Computed values

Compound & Space group & Case & Method & Result & measured \\
\hline
AlGaInP$_3$ & Imm2, orthorhombic & - & PBEsol & largest Ga–ligand distance in the first coordination shell 2.383 Å & - \\
Ge$_2$Sb$_2$Se$_5$ & Cm, monoclinic & - & PBE & average distance from the Se site to its first coordination shell 2.892 Å & - \\
NiFe$_5$ & C2/m, monoclinic & +1.2% [010] uniaxial strain & PBEsol & V/N 11.1 Å³/atom & - \\
KI & Fm-3m & -1.5% uniaxial strain along [110], other dimensions held & HSE06@PBE & calculated band gap 4.92 eV & unstrained KI (rocksalt, Fm-3m): band gap = 6.2 eV \\
Pb2TiSnO6 & P4mm & - & vdW-DF-C09 & V/N 13.3 Å³/atom & - \\
ScInO$_3$ & P3m1, trigonal & - & HSE06 & calculated band gap 2.43 eV & - \\
body-centered cubic Mo & - & at a pressure of 3 GPa & PBE & V/N 15.6 Å³/atom & Mo (Im-3m) at ambient pressure: volume = 15.57 Å³/atom (diffraction) \\
RbAgGeF6 & P3m1 & -0.8% uniaxial strain along [0001] & PBE & energy difference ΔE with respect to the unstrained lattice 0.044 meV/atom; applied uniaxial stress (σ > 0 for tension) -0.138 GPa & - \\